Simulation summary

Y2GaN3 (yttrium gallium nitride) [P3m1] | HSE06 | theoretical Eg^dir: 2.464 eV
Na2MoO4 (sodium molybdenum oxide) [Fd-3m], under biaxial strain of +2% in the (001) plane, other dimensions fixed | HSE06@PBE | theoretical Eg^dir: 6.312 eV; vs lab value: unstrained Na2MoO4 (Fd-3m): optical gap 4.57 eV (absorption edge from [F(R)hv]^2 plot, UV-Vis diffuse reflectance)
TaCl2I2 [Immm] | PBE0@PBE | theoretical Eg^dir: 2.641 eV
PbWO5 (lead tungsten oxide) [Pmn21], at a pressure of 6 GPa | LDA | theoretical Eg^dir: 1.441 eV
Ba2YGaS5 (barium yttrium gallium sulfide) [Cmc21], biaxial ε∥ = -0.5%, (010) plane | PBEsol | theoretical Eg^dir: 1.613 eV
MgSnO3 [R3c], -3% uniaxial strain along [0001] | GW (G0W0@PBE) | theoretical Eg^dir: 4.223 eV
orthorhombic GeSe, biaxial ε∥ = +1%, (100) plane | HSE06@PBE | theoretical Eg^dir: 1.493 eV; vs lab value: unstrained GeSe (orthorhombic layered, Pnma): smallest direct gap 1.21 eV (300 K, photoreflectance)
KLaHf2O6 (potassium lanthanum hafnium oxide) [Fm-3m] | HSEsol | theoretical Eg^dir: 4.499 eV
ZrO2 (zirconium oxide) [Pca21], biaxial ε∥ = -2%, (001) plane | PBEsol | theoretical Eg^dir: 3.846 eV; vs lab value: unstrained ZrO2 (monoclinic, P21/c): smallest direct gap 5.3 eV (electron energy loss spectroscopy)
ordered Sn0.25Si0.75O2 [R3m], at a pressure of 7.5 GPa | HSE06@PBE | theoretical Eg^dir: 5.298 eV
orthorhombic ZnGeN2 | LDA | theoretical Eg^dir: 1.935 eV; vs lab value: band gap 3.4 eV (beta-NaFeO2-type orthorhombic, powder, UV-vis diffuse reflectance)
ordered In0.5Ga0.5S [R3m] | LDA | theoretical Eg^dir: 0.712 eV